Simulation summary

| Compound | Space group | System | Method | Result | observed |
|---|---|---|---|---|---|
| Pt2Mo-type VNi2 | - | - | HISS | atomic volume 10.8 Å^3/atom | volume = 11.57 Å³/atom (diffraction) |
| fcc Cu | - | - | GGA-PBEsol | electron-phonon coupling strength λ 0.119; mean free path of electrons at room temperature 41.09 nm | electron–phonon coupling constant = 0.13 (average over Fermi surface) |
| NaAlSe2 | C2/c, monoclinic | +1.6% biaxial strain parallel to (001) | GGA-PBEsol | atomic volume 24.6 Å^3/atom | - |
| Hf4N2AsSb | P-6m2, hexagonal | - | HSE03 | calculated bandgap energy 0.00 eV | - |